Computed values

compound, system, functional, volume [Å³/atom], observed
wurtzite indium(III) antimonide, under uniaxial strain of +0.75% in the [0001] direction, DFT (r2SCAN), 35.4, unstrained InSb (F-43m): volume 33.98 Å³/atom (diffraction)